Computed values

monoclinic Pt₃PdS₄ (C2/m, monoclinic) by GGA-PBEsol => mean distance from the S site to its 6 nearest neighbours 2.554 Å
pseudocubic Si₃P₄ (P4̄3m, cubic) by MACE-MPA-0 (machine-learned potential) => shear modulus (Hill average) 36.98 GPa, Young's modulus (Hill average) 94.95 GPa, elastic constant C11 109.2 GPa, elastic constant C12 55.29 GPa, elastic constant C44 45.72 GPa, Poisson's ratio (Hill average) 0.284
orthorhombic Rb₃KBr₄F₄ (Amm2, orthorhombic) by r2SCAN meta-GGA => volume 26.1 Å³/atom
Sc2Te3 (C2/c), at 4 GPa by BEEF-vdW => volume 28.1 Å³/atom; vs measured: Sc2Te3 (Fddd) at ambient pressure: volume = 29.41 Å³/atom (298 K, diffraction)